DFT results

When CoTiO3 (ilmenite, R-3) is measured, the highest zone-centre phonon is 693 cm⁻¹ (single crystal, 300 K, polarized Raman scattering). CoTiO3 [Pnma] was studied in PET-OMat-S (machine-learned potential) (remark: without LO-TO splitting), where its top optical phonon equals 731 cm⁻¹.
Co2PtNi [No. 123] ((001) in-plane biaxial strain of -1.6%) was studied in PBEsol, where its lattice constant a equals 3.521 Å, its lattice constant c equals 3.714 Å, its density equals 13.40 g/cm³, its mean distance to the nearest neighbour equals 2.490 Å, its shortest distance from Pt to its first shell of neighbours equals 2.490 Å and its longest distance from Pt to its first shell of neighbours equals 2.559 Å.
epsilon-Ti2N [P42/mnm] was studied in SG4, where its density of states within about 0.2 eV of the Fermi level equals 0.476 states/eV per atom.
Sr2IrAl2 [No. 12] was studied in r2SCAN, where its density equals 5.253 g/cm³, its mean distance to the nearest neighbour equals 2.812 Å, its lattice constant a equals 12.08 Å, its lattice constant b equals 4.313 Å, its lattice constant c equals 11.46 Å and its β of the conventional cell equals 116.9 °.
C10H10Fe [P21/c] was studied in mBEEF, where its mean electron mass equals 3.34 electron masses.
Within PBEsol, In3Na2TiO6 [No. 12] (remark: doubtful: the result may have an error that comes from the set-up or the analysis) is found to have a largest spin moment on one atom of 0.527 μB.
Ta3NbRu3Co [No. 38] (under +4.5% shear between [100] and [001]) was studied in LAK (remark: doubtful: the average over energy may be far from the value at the Fermi level itself, and can even change the other way), where its density of states within about 0.2 eV of the Fermi level equals 0.728 states/eV per atom.
As measured, unstrained Nb3Au2 (I4/mmm) has a volume of 17.34 Å³/atom (diffraction). Within PBEsol, Nb3Au2 [No. 139] (uniaxial strain ∥ [001]: -1.5%) is found to have a volume of 17 Å³ per atom.
C4H12CuN2O4 [No. 14] (at a pressure of 0.5 GPa) was studied in r2SCAN, where its net moment equals 0.0 μB per atom.
MgV2ZrO6 [No. 146] (ferromagnetic order) was studied in WC, where its net moment equals 0.4 μB per atom.
Within MACE-MPA-0 (machine-learned potential), BaCu2Si [Pmmn] (remark: without LO-TO splitting) is found to have a top optical phonon of 296 cm⁻¹.
Experimentally, IrO2 (tetragonal, P42/mnm) at ambient pressure has a density of 11.7 g/cm³ (298 K). Within r2SCAN, IrO2 [No. 205] (at a pressure of 10 GPa) is found to have a lattice constant a of 4.855 Å, a density of 13.01 g/cm³, a mean distance to the nearest neighbour of 1.987 Å, a shortest distance from Ir to its first shell of neighbours of 1.987 Å, a longest distance from Ir to its first shell of neighbours of 1.987 Å and a change in volume of -2.846 %.
Within evGW0@r²SCAN, SnH8 [I-4m2] (at 1 GPa) is found to have a calculated band gap of 8.9 eV.
Ag2ZnSnS3Te [No. 8] was studied in PBEsol+D3 (remark: doubtful: it includes the strain energy of another functional's geometry), where its energy of formation equals -0.3 eV per atom.
When unstrained C12H8O4S4 (C2221) is measured, the volume is 11.22 Å³/atom (293 K, diffraction). Within SevenNet-l3i5+D3(BJ) (machine-learned potential), C12H8O4S4 [No. 20] ((001) in-plane biaxial strain of +2.4%) is found to have a volume of 11 Å³ per atom.
Within MACE-MPA-0+D3(BJ) (machine-learned potential), GaAlSe2 [No. 187] is found to have a volume of 25 Å³ per atom.
Within PET-OMat-S (machine-learned potential), Fe2Ni3Pd4 [No. 12] is found to have an energy of formation of -0.1 eV per atom.
C18H12Br4 [No. 2] (ε_biax = +2.4% in the (001) plane, all other strains zero) was studied in HSE06+D3, where its calculated smallest direct gap equals 2.250 eV.
CoAsO4 [No. 12] was studied in r2SCAN (remark: doubtful: it includes the strain energy of another functional's geometry), where its energy relative to the P2/m structure equals -0.59 meV/atom.
Within PET-OMat-S (machine-learned potential), V2Si5C7 [No. 160] is found to have an energy of formation of -0.1 eV per atom.
Within GW (G0W0 from PBEsol), Sc2VAsO8 [No. 38] ((001) in-plane biaxial strain of +1.5%) is found to have a calculated band gap of 5.6 eV.
Within N12-SX, AlVO4 [No. 141] is found to have an onset of strong absorption (10 per μm) of 4.708 eV, a reflectance at 589 nm of 13.00 %, a refractive index at 589 nm of 2.128, an extinction coefficient at 589 nm of 0.000, a refractive index at 193 nm of 2.231 and an extinction coefficient at 193 nm of 0.869.
Within r2SCAN, USn3 [No. 123] ((110) in-plane biaxial strain of +1.5%) is found to have a density of states within about 0.4 eV of the Fermi level of 0.681 states/eV per atom and a largest spin moment on one atom of 2.439 μB.
Within PBEsol+D3(BJ), RbKCdO2 [No. 107] ((001) in-plane biaxial strain of +3%) is found to have a calculated smallest direct gap of 1.622 eV.